DFT results

## FeBi2 (I4/mcm)
HISS results
net magnetic moment: 1.05 μB per atom

## tetragonal ULi₃O₄ (I4/mmm, #139)
DFT-PBEsol results
net magnetic moment: 0.12 μB per atom

## trigonal Pt₂TiSe₄Te₂ (P3̄m1, #164), +2% uniaxial deformation along [112̄0], cell otherwise fixed
HSE06+D3(BJ) results
net magnetic moment: 0.03 μB per atom

## orthorhombic GaNiCoZr (Imm2, #44)
AM05 results
net magnetic moment: 0.00 μB per atom

## cubic Cr₂Nb (Fd3̄m, #227), constrained to the VCr₂ lattice
DFT-PBEsol results
net magnetic moment: 0.00 μB per atom

## orthorhombic BiEu₂Sb₂ (Immm, #71)
DFT-r2SCAN results
net magnetic moment: 2.74 μB per atom

## tetragonal AuCrLu₂C (P4/mmm, #123), P = 4 GPa
r2SCAN+SOC results
net magnetic moment: 0.50 μB per atom

## rhombohedral Cr₂Se₃ (R3̄c, #167)
TASK results
net magnetic moment: 1.20 μB per atom

## CoPt3 (C2/m), +3.6% biaxial strain in the (001) plane, other dimensions held
DFT-r2SCAN results
net magnetic moment: 0.81 μB per atom
lab value: unstrained Co0.25Pt0.75 (Pm-3m): saturation moment per atom = 0.7 μB

## NaTbO2 (I41/amd)
PBEsol+U results
net magnetic moment: 1.50 μB per atom

## rhombohedral AuRuF₆ (R3̄, #148)
DFT-HSE06 results
remark: not the ground state
net magnetic moment: 0.38 μB per atom

## tetragonal Ni₂RhTi (P4/mmm, #123)
DFT-r2SCAN results
net magnetic moment: 0.18 μB per atom

## WCo2 (Fd-3m), on the lattice of TaCo2
DFT-r2SCAN results
net magnetic moment: 1.40 μB per atom

## rhombohedral TiCrCN (R3m, #160), P = 7.5 GPa
optB88-vdW results
net magnetic moment: 0.44 μB per atom

## orthorhombic PtNO₂F₆ (Cmmm, #65), P = 4.5 GPa
r2SCAN+D3(BJ) results
net magnetic moment: 0.10 μB per atom

## β-MnNi
DFT-PBEsol results
net magnetic moment: 2.16 μB per atom

## Fe2O3 (R-3c)
DFT-HSE06 results
net magnetic moment: 0.40 μB per atom
lab value: saturation moment per atom = 0.002 μB (α (hematite), in a saturating field, along perpendicular to [111], weak ferromagnetic moment of canted antiferromagnet)

## rhombohedral RhMnF₆ (R3̄, #148), constrained to the CoRhF₆ lattice
DFT-PBEsol results
net magnetic moment: 0.50 μB per atom

## YCrO3 (R-3c), on the lattice of LaCrO3
DFT-r2SCAN results
net magnetic moment: 0.60 μB per atom

## L12 Co₃Ti (Pm3̄m, #221), (111)-plane biaxial strain: -2.4%
MN15-L results
remark: doubtful
net magnetic moment: 0.68 μB per atom

## HfCo2Ga (Fm-3m)
DFT-HSE06 results
net magnetic moment: 0.73 μB per atom
lab value: saturation moment per atom = 0.135 μB (at 4.2 or 5 K)

## monoclinic FeRbSe₂ (C2/c, #15)
HSE12s results
net magnetic moment: 0.00 μB per atom

## L21 AlFeCo₂, [111] axis strained uniaxially by -0.75%
DFT-PBEsol results
net magnetic moment: 1.23 μB per atom
lab value: unstrained AlFeCo2 (Fm-3m): saturation moment per atom = 1.175 μB (polycrystal, 10 K, M-H loop)

## tetragonal CuCo₂Ti₃ (P4/mmm, #123), ε_biax = +3% in the (001) plane, all other strains zero
rMS-RPBEl results
net magnetic moment: 0.17 μB per atom